Calculations on VO3 in No. 12 with r²SCAN+rVV10 yield a bulk modulus B of 39 GPa. Calculations on CaCoTeO6 in No. 9 with r²SCAN+U yield a bulk modulus B of 118 GPa. Calculations on scandium orthotantalate in No. 30 with DFT-r2SCAN yield a bulk modulus B of 186 GPa. Calculations on beta-FeB in Pnma with DFT-r2SCAN yield a bulk modulus B of 237 GPa. Measurements on FeB (Pnma) find a bulk modulus of 248 GPa (powder, X-ray diffraction in a diamond anvil cell to 24 GPa).